When LaLuRu2O6 (space group R3) is calculated with revTPSS, the net magnetic moment μ is 0.20 μB per atom.

We ran HSE06 on cubic Rb2NaZnF6 (space group Fm-3m, #225) and found that its min. optical phonon freq. at Γ (imag. as negative) is -444.8 cm⁻¹.

We ran revTPSS on SnNb2O6 (space group C2/c) (-1.2% uniaxial strain along [100]) and found that its calculated bandgap is 1.69 eV. In the lab, unstrained SnNb2O6 (C2/c) shows a band gap of 2.4 eV.

When 15R-zinc sulfide (ε_biax = +3% in the (0001) plane) is calculated with r2SCAN, the directionally averaged hole effective mass (harmonic mean) is 0.439 m₀, the strain energy E_s is 16.71 meV atom⁻¹ and the average in-plane stress (tensile positive) is 4.439 GPa. When unstrained ZnS (phase not stated) is measured, the hole mass is 0.58 m_e.